Calculated properties

pyrochlore Ru₂Cd₂O₇ / HSE / E_f -1.01 eV per atom
Bi₃In₄Sb in P4mm, tetragonal / G₀W₀@HSE06 with spin-orbit coupling / class margin from G₀W₀ quasiparticle energies 0.29 eV
Ru₂Zn₂Cu₃NaO₁₂ in Pn-3, cubic / r2SCAN+U / bulk modulus B 186 GPa
MnBi2 in P-3m1 / r²SCAN / magnetization μ_0M (r2SCAN) 0.00 T
RhCa₂Si in P-1, triclinic / r²SCAN / magnetic moment per atom 0.00 Bohr magnetons per atom
Ni₂Y₅CaN₆ in P4mm, tetragonal / GGA-PBEsol / volume 14.1 Å³/atom
K₃Sr₇V₃O₂₄S₃F₂ in P3, trigonal / HSE / volume 15.5 Å³/atom
CrGa in R-3m / GGA-PBEsol / volume 13.4 Å³/atom [lab value: volume = 13.78 Å³/atom (diffraction)]
LaCrO3 in Imma / r2SCAN+U / E_f -3.20 eV per atom [lab value: LaCrO3 (Pnma): formation enthalpy = -1536 kJ/mol (298.15 K, from solid-state cell emf measured at 875-1175 K)]
tetragonal silver tetraiodocadmate in I-42m, tetragonal / r2SCAN+rVV10 / volume 36.6 Å³/atom
SrMn2As2 in P-3m1 / r²SCAN / G 39 GPa / Young's modulus 94 GPa
WRu₂O₆ in Pmn2₁, orthorhombic / r2SCAN+U / computed direct gap Eg^dir 1.06 eV
Ga₂GeO₅ in Pnnm, orthorhombic / r²SCAN / mass density 4.96 g/cc / energy above the lowest-energy combination of other phases 84 meV atom⁻¹ / cohesion energy 4.87 eV per atom [lab value: density = 4.98 g/cm³]
Sr2Ga3Si4 in P21/m / r²SCAN / mass density 4.03 g/cc / energy above the lowest-energy combination of other phases 58 meV atom⁻¹ / cohesion energy 3.77 eV per atom / Fermi-level density of states 0.19 per eV per atom
Bi₂PoTe₂ in C2/m, monoclinic, temperature: 300, doping: 20 / scattering in proportion to the density of states in r2SCAN with spin-orbit coupling / Seebeck coefficient α with DOS-proportional scattering at an n-type carrier density of 10²⁰ cm⁻³ and 300 K -18 μV/K / Seebeck coefficient at 300 K and a hole concentration of 10²⁰ cm⁻³ (scattering rate proportional to the DOS) 8 μV/K
Sc3Ge2 in Pmma / r²SCAN (remark: the magnetic order is undecided) / magnetic moment per atom 0.02 Bohr magnetons per atom
Co₂ClF₃ in P-1, triclinic / r2SCAN+U+rVV10 / volume 14.1 Å³/atom
Ni2Pd3 in P4/mmm / r²SCAN / E_f 0.01 eV per atom
VAuCl₆ in P2₁/c, monoclinic / r2SCAN+U+rVV10 / E_f -0.93 eV per atom
Cd₁₇Br₃₂ in R-3, rhombohedral / r2SCAN+rVV10 / magnetic moment per atom 0.00 Bohr magnetons per atom
GaRhFeV in F-43m, cubic / revTPSS / volume 12.6 Å³/atom
CrFe₂Ni₃O₇F in Imma, orthorhombic / r2SCAN+U / highest magnetic moment on any atom 3.74 μ_B / Js 0.00 T / energy advantage of parallel spin alignment over the best alternative arrangement -127 meV per magnetic atom
NbGa₂O₅ in Pc, monoclinic / r²SCAN / magnetic moment per atom 0.00 Bohr magnetons per atom
SnVO3F in P21 / r2SCAN+rVV10 / volume 11.4 Å³/atom